Calculated properties

ordered LiBr₀.₇₅Cl₀.₂₅ (I4̄2m) was studied in DFT-HSE06, where its calculated smallest direct band-gap energy Eg,dir equals 6.39 eV.
Measurements on Cs3Sb2Cl9 (P-3m1) find an optical gap of 3.09 eV (powder). Measurements on Cs3Sb2Cl9 (orthorhombic beta phase, Pnma) find an optical gap of 2.98 eV (UV-vis diffuse reflectance). α-cesium antimony chloride (P3̄m1) was studied in DFT-HSE06, where its calculated smallest direct band-gap energy Eg,dir equals 2.99 eV and its calculated energy gap including spin-orbit interaction equals 2.63 eV.
Mg₂NiGeO₅ (Cm) was studied in DFT-r2SCAN, where its calculated smallest direct band-gap energy Eg,dir equals 2.76 eV.
Within DFT-HSE06, SbI₂F (Imm2) is found to have a calculated smallest direct band-gap energy Eg,dir of 2.82 eV.
Within DFT-r2SCAN, K2W2O7 (P21/c) is found to have a calculated smallest direct band-gap energy Eg,dir of 3.47 eV.
CsCu₂I₃ (Cmcm) was studied in DFT-HSE06, where its calculated smallest direct band-gap energy Eg,dir equals 3.21 eV.
wurtzite Ge₀.₅Si₀.₅ (P6₃mc) was studied in DFT-HSE06, where its calculated smallest direct band-gap energy Eg,dir equals 1.12 eV.
Within DFT-HSE06, Hg₂SbF₇ (C2/m) is found to have a calculated smallest direct band-gap energy Eg,dir of 4.10 eV.
Within DFT-HSE06, LaCuTeS (P2₁/c) is found to have a calculated smallest direct band-gap energy Eg,dir of 1.06 eV.
Within DFT-HSE06, Pb2GaNbO6 (Cm) is found to have a calculated smallest direct band-gap energy Eg,dir of 3.31 eV and a calculated energy gap including spin-orbit interaction of 3.30 eV.
LiBH₄ (lithium borohydride) (F4̄3m) was studied in DFT-HSE06, where its calculated smallest direct band-gap energy Eg,dir equals 7.95 eV.
KNaSiF₆ (potassium sodium hexafluorosilicate) (F4̄3m) was studied in DFT-HSE06, where its calculated smallest direct band-gap energy Eg,dir equals 9.84 eV.
Within DFT-HSE06, ordered Ge₀.₅Si₀.₅P (P3m1) is found to have a calculated smallest direct band-gap energy Eg,dir of 2.34 eV.
I-copper tungsten sulfide was studied in DFT-HSE06, where its calculated smallest direct band-gap energy Eg,dir equals 2.80 eV.
VO₂F (vanadium dioxyfluoride) (Cc) was studied in DFT-HSE06, where its calculated smallest direct band-gap energy Eg,dir equals 2.94 eV.
Within DFT-HSE06, BaAuBr (P3̄m1) is found to have a calculated smallest direct band-gap energy Eg,dir of 1.06 eV.